Computed values

Task: estimate the r2SCAN result for Li3NbO8 (I-42m).
Answer: volume 10.5 Å³/atom

Q: What does mBEEF give for AuAgO2 (R-3m)?
A: The density of states within about 0.2 eV of the Fermi level is 0.423 states/eV per atom and the mean Fermi velocity is 3.315 10⁵ m/s.

Task: estimate the PBEsol result for In2GaPBi2 (I-4m2).
Answer: volume 31.3 Å³/atom

Task: estimate the r2SCAN result for GaB4N3P2 (R3m).
Answer: lattice constant a 2.980 Å, lattice constant c 36.41 Å, density 3.858 g/cm³ and mean distance to the nearest neighbour 1.724 Å

Q: What does GAM give for Co3CuAl3 (R3m)?
A: The magnetic moment is 0.59 μB/atom.

Task: estimate the r2SCAN result for RuNiCu5Al (Pmm2) (at 8 GPa).
Answer: lattice constant a 4.110 Å, lattice constant b 5.090 Å, lattice constant c 4.386 Å, density 9.129 g/cm³, mean distance to the nearest neighbour 2.472 Å and shortest distance from Al to its first shell of neighbours 2.511 Å

Task: estimate the r2SCAN result for Cd2AuZn3 (R-3m).
Answer: computed band gap 0.00 eV

Task: estimate the PBEsol result for RbMgCrCl6 (P312) (no spin).
Answer: energy relative to the ferromagnetic start 1846 meV per Cr atom

Task: estimate the MACE-MPA-0 (machine-learned potential) result for Ti5CuNi2 (P4_2/mmc).
Answer: shear modulus (Hill average) 37.21 GPa, Young's modulus (Hill average) 101.7 GPa, highest zone-centre vibration of the computed cell 251.2 cm⁻¹, energy relative to the I4/mmm order 0.743 meV/atom, Poisson's ratio (Hill average) 0.367 and longitudinal speed of sound in a polycrystal 5.412 km/s

Q: What does HSE06 give for La5Ge4 (C2/m)?
A: The computed band gap is 0.00 eV.

Task: estimate the AM05 result for NbMoB2 (Amm2).
Answer: volume 10.6 Å³/atom

Task: estimate the PBEsol result for In2Sn7 (P-31m) (+0.5% biaxial strain in the (0001) plane).
Answer: volume 26.6 Å³/atom

Task: estimate the PBEsol result for Nb2MnPd9 (P4/mmm) (remark: without LO-TO splitting).
Answer: highest zone-center phonon 226 cm-1

Q: What does SOGGA give for C10F22 (P-1) (remark: doubtful: it includes the strain energy of another functional's geometry)?
A: The formation energy is -1.48 eV/atom.

Task: estimate the HSE06+D3(BJ) result for 1T-SiTe2 (+3% uniaxial strain along [11-20]) (remark: doubtful: the k-mesh, or the interpolation on it, may be too coarse).
Answer: density of states within about 0.2 eV of the Fermi level 0.324 states/eV per atom and mean Fermi velocity 5.193 10⁵ m/s

Q: What does TPSS give for ordered In0.5Ga1.5O3 (Cm)?
A: The electron effective mass is 0.21 m_e.

Task: estimate the evGW@r2SCAN result for PbSi4O9 (P-6c2).
Answer: computed smallest direct gap 6.000 eV

Task: estimate the PBEsol result for Mg5NiIn (P4/mmm).
Answer: volume 20.2 Å³/atom

Q: What does SevenNet-0 (machine-learned potential) give for Ga7P6Sb (R3m)?
A: The volume is 21.9 Å³/atom.

Task: estimate the LDA result for SrCaSSe (R3m).
Answer: volume 25.3 Å³/atom

Q: What does PBEsol give for AuCu2InSn4 (P-3m1)?
A: The lowest optical phonon at the zone centre (negative if imaginary) is 48.47 cm⁻¹.

Q: What does r2SCAN give for Si13C (Imm2) (at 10 GPa)?
A: The longest distance from Si to its first shell of neighbours is 2.305 Å and the change in volume is -7.933 %.

Q: What does r2SCAN give for HfSiO4 (F-43m) (-1.2% uniaxial strain along [110])?
A: The volume is 22.9 Å³/atom.
As measured, unstrained HfSiO4 (I41/amd) has a volume of 10.73 Å³/atom (diffraction).

Task: estimate the PBEsol+DMFT result for Co8Fe4AlSi3 (Pm-3m) (+1.5% biaxial strain in the (001) plane).
Answer: largest lasting moment of a d shell in the paramagnet 2.512 μB and largest instantaneous moment of a d shell 2.725 μB